Computed values

In2GaP2Sb (I-4m2), at 2 GPa
functional: vdW-DF3-opt2
calculated band gap: 0.00 eV

AlGa₃AsSb₃ (Pmm2), -2.4% biaxial strain in the (100) plane
functional: DFT (r2SCAN)
lowest zone-centre optic mode frequency (negative when imaginary): 54.99 1/cm

ZrSSe (Pnma)
functional: DFT (r2SCAN)
Debye characteristic temperature from elastic data: 313.7 K

ordered AlAs₀.₅Sb₀.₅ (Pmn2₁)
functional: DFT (PBEsol)
remark: doubtful
total (electronic + ionic) dielectric constant: 12.9

PbIn (Fddd)
functional: AM05
density of electronic states g(E) within roughly 0.4 eV on either side of the Fermi level: 0.483 states/eV per atom

Li3SeF (Pm-3m)
functional: r²SCAN+D3(BJ)
E_form: -2.09 eV atom⁻¹

AlB2-type TiB₂, -0.75% uniaxial strain along [11-20]
functional: WC
density of electronic states g(E) within roughly 0.2 eV on either side of the Fermi level: 0.136 states/eV per atom

Hg₂Cd₂MgTe₅ (R3m), -1% biaxial strain in the (0001) plane
functional: DFT (r2SCAN)
lowest zone-centre optic mode frequency (negative when imaginary): 16.35 1/cm

PbZr₂HfO₈ (I4̄2m), at 10 GPa
functional: DFT (PBEsol)
lowest zone-centre optic mode frequency (negative when imaginary): 72.63 1/cm
average electronic part of the relative permittivity: 6.019
orientationally averaged refractive index in the long-wavelength limit: 2.453
birefringence Δn (ne − no): -0.139

GaAsS4 (I-4), at 4.5 GPa
functional: DFT (r2SCAN)
calculated band gap: 1.65 eV

Al₂Mn (P6/mmm)
functional: DFT (r2SCAN)
remark: not the ground state
volumetric mass density: 3.990 g cm⁻³
⟨dNN⟩: 2.595 Å
a: 4.375 Å
unit-cell edge length c: 2.734 Å
average of the 3 shortest interatomic distances from the Al site: 2.526 Å

CuSrBa (I4mm)
functional: DFT (PBEsol)
Debye characteristic temperature from elastic data: 160.8 K

Bi₄Te₄SeS (P2/m)
functional: SevenNet-0+D3(BJ) (machine-learned potential)
E_form: -0.34 eV atom⁻¹

bct Si (I4/mmm), at 4 GPa
functional: SCC-DFTB (tight binding)
average volume per atom: 20.7 A^3/atom
measured: Si (Fd-3m) at ambient pressure: volume 20.02 Å³/atom (diffraction)

Hf3ZrCN2 (I4mm)
functional: DFT (PBEsol)
ρ(300 K): 31.9 μΩ-cm

WGeSi (Fdd2)
functional: hybrid DFT (HSE06)
average volume per atom: 14.1 A^3/atom